{"compound": "Nb3W3Mo", "space_group": "Cm", "system": "neutral Mo-on-Nb antisite (site 2 of 3), 28-atom cell", "method": "r2SCAN meta-GGA", "density of states within about 0.4 eV of the Fermi level [states/eV per atom]": 0.559}
{"compound": "tetragonal ordered Ba0.25Sr0.75TiO3", "space_group": "No. 123", "method": "HSE06 hybrid DFT", "calculated widest gap near the Fermi level [eV]": 3.295, "calculated gap between filled and empty levels [eV]": 3.295, "expt.": "Ba0.25Sr0.75TiO3 (alloy, Pm-3m): band gap = 3.4 eV (film, UV-vis spectrophotometry)"}
{"compound": "monoclinic Zr6C3N", "space_group": "No. 5", "method": "GGA-PBEsol", "bulk modulus [GPa]": 174}
{"compound": "trigonal molybdenum phosphide (MoP)", "space_group": "No. 156", "system": "substitutional lutetium on the molybdenum site (LuMo), on 1 of 18 sublattice sites", "method": "r2SCAN+rVV10+SOC", "density of states within about 0.4 eV of the Fermi level [states/eV per atom]": 0.402}
{"compound": "CsAsS3", "space_group": "Immm", "method": "r2SCAN meta-GGA", "volume [Å³/atom]": 32.5}
{"compound": "AcZnAsO", "space_group": "P4/nmm", "system": "(100) surface, 8.3 Å film", "method": "HSE06 hybrid DFT", "surface energy [J/m2]": 0.83}
{"compound": "Ca2LaNbO6", "space_group": "Pc", "system": "Hf substituting for Nb, 1 in 4", "method": "EV93", "net spin moment of the cell [μB]": 1, "largest spin moment on one atom [μB]": 0.118}
{"compound": "Sr3SeTe2", "space_group": "Immm", "system": "(100) surface, 9.1 Å film", "method": "HSEsol", "calculated band gap [eV]": 2.57}